Simulation summary

HfSnO4 [Cmmm], -1% uniaxial deformation along [010]
functional: rSCAN
computed band gap: 3.04 eV

Sc2In [P63/mmc], -3.6% equibiaxial strain in (10-10), other strain components zero
functional: DFT (PBEsol)
computed band gap: 0.00 eV

Re2O4Cl5 [P1], +1.5% biaxial strain in the (001) plane, other dimensions held
functional: r²SCAN+rVV10
computed band gap: 1.16 eV

ZrSe2 [Pca21], external pressure of 7.5 GPa
functional: HSE06@PBE
computed band gap: 1.24 eV
observed: ZrSe2 (P-3m1) at ambient pressure: band gap = 1.12 eV (single crystal, optical absorption)

WCu5 [P6322], strained +3.6% in shear between [1-100] and [11-20]
functional: DFT (PBEsol)
computed band gap: 0.00 eV

Rb2MnF6 [Fm-3m]
functional: HSE06 hybrid DFT
computed band gap: 5.59 eV

WMoS4 [P-6m2], external pressure of 0.5 GPa
functional: HSE06 hybrid DFT
computed band gap: 1.27 eV
observed: WMoS4 (alloy, P63/mmc) at ambient pressure: band gap = 1.4 eV (photoluminescence at ambient conditions)

MnSe2 [Pa-3], (001)-plane biaxial strain: +3%
functional: r²SCAN+rVV10
remark: not the ground state
computed band gap: 0.00 eV

Mg2CdZnO4 [C2/m], (100)-plane biaxial strain: -2%
functional: HSE06+D3(BJ)-ATM
computed band gap: 2.48 eV

LiCl [P63mc], external pressure of 2 GPa
functional: WC
computed band gap: 5.99 eV
observed: LiCl (Fm-3m) at ambient pressure: band gap = 9.4 eV

VNb2TaSe8 [Cmmm]
functional: DFT (PBEsol)
computed band gap: 0.00 eV

RuNiSi2 [Pmn21]
functional: PW91
computed band gap: 0.00 eV

InGaN2 [P3m1], +1.5% biaxial strain in the (10-10) plane
functional: DFT (PBE)
remark: doubtful: the gap is so narrow that the bands may be crossed or inverted
computed band gap: 0.04 eV
observed: In0.5Ga0.5N (alloy, wurtzite, P63mc): band gap = 1.75 eV (film, 295 K, optical absorption)

In3SbP2 [I-4m2], (110)-plane biaxial strain: -0.5%
functional: DFT-LDA
computed band gap: 0.00 eV

SnGe2SiO8 [Immm], +4.5% uniaxial deformation along [001]
functional: HSE06@PBE
computed band gap: 3.69 eV

CSi2O6 [C2]
functional: GW (G₀W₀@PBEsol)
computed band gap: 8.87 eV

CsCl-type RuAl, (001)-plane biaxial strain: -2.4%
functional: DFT (PBE)
computed band gap: 0.00 eV
observed: unstrained RuAl (Pm-3m): band gap = 0 eV (metallic, no gap)

WTi3Si4 [Pmm2], (010)-plane biaxial strain: +1%
functional: PW91
computed band gap: 0.00 eV

YScSi2O7 [C2]
functional: PBE0
computed band gap: 7.54 eV

NaLiSc2Se4 [P4/mmm]
functional: DFT-LDA
computed band gap: 0.00 eV

VSe2, sheet, +1.6% biaxial strain in its plane
functional: DFT (PBEsol)
remark: not the ground state
computed band gap: 0.00 eV

YScV2O6 [P-3m1], spins antiparallel between neighbouring (0001) planes
functional: r2SCAN meta-GGA
computed band gap: 0.00 eV

In2Ga2P3As [Pmm2], under uniaxial strain of +2% in the [100] direction, other dimensions fixed
functional: PBE+D3
computed band gap: 0.60 eV

PbZrO3 [Amm2], +1.6% biaxial strain in the (001) plane, other dimensions held
functional: HSE06@PBE
computed band gap: 3.67 eV

NaCl-type AgCl, (111)-plane biaxial strain: +1.6%
functional: GW (G₀W₀@PBE)
computed band gap: 2.26 eV
observed: unstrained AgCl (Fm-3m): band gap = 3.2 eV (indirect)

RhCo [R-3m], -1.5% biaxial strain in the (0001) plane
functional: DFT (PBE)
computed band gap: 0.00 eV

ZrSi3O8 [Cmmm], cell parameters taken from GeSi3O8
functional: DFT (PBEsol)
remark: doubtful
computed band gap: 3.10 eV

TiOsP [P-62m]
functional: DFT (PBEsol)
computed band gap: 0.00 eV
observed: band gap = 0 eV (C22 (Fe2P type), a metal, no gap)

Li2BiNbO6 [P4/m], external pressure of 16 GPa
functional: rVV10
computed band gap: 0.51 eV

Si7Ge [P-43m], (001)-plane biaxial strain: +1.2%
functional: r2SCAN meta-GGA
computed band gap: 0.50 eV

HfZrSnS6 [P3m1], (0001)-plane biaxial strain: +2%
functional: HSE06@PBE
computed band gap: 1.76 eV

alpha-HGaO2 [Pnma]
functional: rev-vdW-DF2
computed band gap: 3.23 eV
observed: HGaO2 (Pnma): band gap = 4.9 eV (nanostructure, UV-vis absorption)